When InGa2AlSb4 (space group Cm) is calculated with PET-OMat-S (machine-learned potential), the bulk modulus is 42 GPa.
When AgCs3O (space group P63/mmc, hexagonal) ((10-10) plane strained biaxially by -3%) is calculated with MACE-MPA-0+D3(BJ) (machine-learned potential), the energy relative to the unstrained cell is 6.388 meV/atom and the mean in-plane stress, positive in tension is -0.919 GPa.
When Nb3Ta2N5 (space group R-3m, rhombohedral) (pressurized to 20 GPa) is calculated with PET-OMat-S (machine-learned potential), the volume is 10 Å³/atom.
We ran vdW-DF-C09 on LaTi2ScO6 (space group Cm) and found that its formation energy is -3.4 eV/atom.
We ran r2SCAN on PbSiCSn (space group P3m1, trigonal) (remark: doubtful) and found that its density of states within about 0.2 eV of the Fermi level is 0.267 states/eV per atom.
When TaGaO4 (space group I41/amd, tetragonal) (cell parameters taken from AlTaO4) is calculated with PBEsol, the lowest optical phonon at the zone centre (negative if imaginary) is 49.22 cm⁻¹.
When AlGaP2 (space group R3m, rhombohedral) is calculated with PBEsol (remark: without LO-TO splitting), the highest zone-center phonon is 438 cm-1.
We ran PBE+D3(BJ) on δ-GaSe and found that its volume is 25 Å³/atom. Experimentally, it has a volume of 24.41 Å³/atom (diffraction).